We ran LDA+SOC on Al4P2AsSb (Pmm2, orthorhombic) (external pressure of 4 GPa) and found that its theoretical bandgap energy is 0.3 eV.
We ran HSE03 on ordered Si0.125Ge0.875 (P-43m, cubic) and found that its theoretical bandgap energy is 0.6 eV.
We ran r2SCAN+SOC on MoSiC2 (P3m1) (+2% biaxial strain in the (10-10) plane) and found that its theoretical bandgap energy is 0.0 eV.
We ran DFT-PBE on ScAl3O6 (R3, rhombohedral) (constrained to the GaAl3O6 lattice) and found that its theoretical bandgap energy is 5.3 eV.
When Sb2FeGaO6 (R3) is calculated with DFT-HSE06, the theoretical bandgap energy is 2.8 eV.
When Co2GeS2Se (P21, monoclinic) ((010) in-plane biaxial strain of +2.4%) is calculated with mBJ, the theoretical bandgap energy is 0.3 eV.
We ran DFT (LDA) on ordered GeS0.5Se1.5 (P-3m1, trigonal) (constrained to the Hf2SSe3 lattice) and found that its theoretical bandgap energy is 0.0 eV.
When hawleyite (cadmium(II) sulfide) ((111) in-plane biaxial strain of +1.5%) is calculated with GW (G0W0 from PBE), the theoretical bandgap energy is 1.7 eV. When unstrained CdS (sphalerite, F-43m) is measured, the band gap is 2.42 eV (298 K).
When CdHgZn2S4 (P3m1) (+2% biaxial strain in the (0001) plane) is calculated with DFT-PBEsol, the theoretical bandgap energy is 0.7 eV.
We ran DFT (LDA) on zinc-blende indium(III) phosphide ([110] axis strained uniaxially by -1.5%) and found that its theoretical bandgap energy is 0.5 eV. When unstrained InP (zincblende, F-43m) is measured, the band gap is 1.29 eV (300 K).
We ran SCAN on ordered WGe0.5Si1.5 (Aem2, orthorhombic) and found that its theoretical bandgap energy is 0.0 eV.
We ran DFT-PBEsol on Cd2OFCl (Cmme, orthorhombic) (constrained to the Pb2OFCl lattice) and found that its theoretical bandgap energy is 0.9 eV.
We ran MS2 on TaWMo3As5 (P3m1, trigonal) (constrained to the TaWMo3P5 lattice) and found that its theoretical bandgap energy is 0.0 eV.
We ran DFT-r2SCAN on ordered Hf0.5Ti0.5O2 (Pmmm, orthorhombic) (+1.5% strain along [010], no Poisson relaxation) and found that its theoretical bandgap energy is 2.3 eV. Experiment gives Hf0.5Ti0.5O2 (orthorhombic, Pbcn) an optical gap of 3.42 eV (film, as deposited, indirect allowed transition, XPS Hf:Ti 0.48:0.52, optical absorption).
We ran DFT-r2SCAN on SnPbSi (Cm, monoclinic) and found that its theoretical bandgap energy is 0.0 eV.
When SnSeS (Imma) is calculated with PW91, the theoretical bandgap energy is 0.3 eV. In experiments on SnSeS (alloy, P-3m1), the band gap is 1.59 eV (nanostructure, diffuse reflectance).
We ran DFT-PBEsol on ZrWC (P3m1, trigonal) ((11-20) in-plane biaxial strain of -2.25%) and found that its theoretical bandgap energy is 0.0 eV.
We ran HSE06@PBE on LaY2LuO6 (Pm, monoclinic) (+4.5% [001]/[010] shear strain) and found that its theoretical bandgap energy is 5.8 eV.
We ran WC on InGaAsP (Pmm2, orthorhombic) and found that its theoretical bandgap energy is 0.0 eV.
We ran rev-vdW-DF2 on NbRuCoAg (Pmmm, orthorhombic) and found that its theoretical bandgap energy is 0.0 eV.
When an atomically thin sheet of ordered Hf0.5Zr0.5S2 is calculated with HSE06@PBE, the theoretical bandgap energy is 2.1 eV.
We ran DFT-PBE on Pb2ZrTiO6 (PZT 50/50) (Pmm2, orthorhombic) and found that its theoretical bandgap energy is 2.6 eV.
We ran vdW-DF-cx on MoO3 (molybdic oxide) (Cmcm, orthorhombic) (+2.4% strain along [001], no Poisson relaxation) and found that its theoretical bandgap energy is 0.0 eV. Experiment gives unstrained MoO3 (Pnma) a band gap of 2.9 eV (direct).
When brookite (titania) is calculated with vdW-DF-cx, the theoretical bandgap energy is 2.3 eV. When TiO2 (Pbca) is measured, the band gap is 3.2 eV (brookite).
We ran RPBE on AsNbSe4 (Cmmm) and found that its theoretical bandgap energy is 0.0 eV.
We ran DFT-PBEsol on Ta2VC3 (C2/m, monoclinic) (C2/m-ordered) and found that its theoretical bandgap energy is 0.0 eV.
We ran DFT (LDA) on wurtzite gallium(III) nitride (P63mc, hexagonal) (+2.4% biaxial strain parallel to (11-20), zero out-of-plane strain) and found that its theoretical bandgap energy is 1.5 eV. In experiments on unstrained GaN (wurtzite, P63mc), the band gap is 3.44 eV (300 K).
We ran HSE06@PBE on ordered CdS0.75Se0.25 (P3m1, trigonal) (external pressure of 3 GPa) and found that its theoretical bandgap energy is 1.7 eV.
We ran rVV10 on CuSrH3 (Pm-3m, cubic) and found that its theoretical bandgap energy is 0.0 eV.
We ran GW (G0W0 from PBE) on B3 aluminum arsenide and found that its theoretical bandgap energy is 2.0 eV. In the lab, AlAs (F-43m) shows a band gap of 2.16 eV (approximate).
When HgZn3Se2Te2 (Pmm2, orthorhombic) ((001) in-plane biaxial strain of -0.5%) is calculated with HSE06@PBE, the theoretical bandgap energy is 1.1 eV.
When Ga5AlN5Sb (Cm, monoclinic) is calculated with DFT-HSE06, the theoretical bandgap energy is 0.0 eV.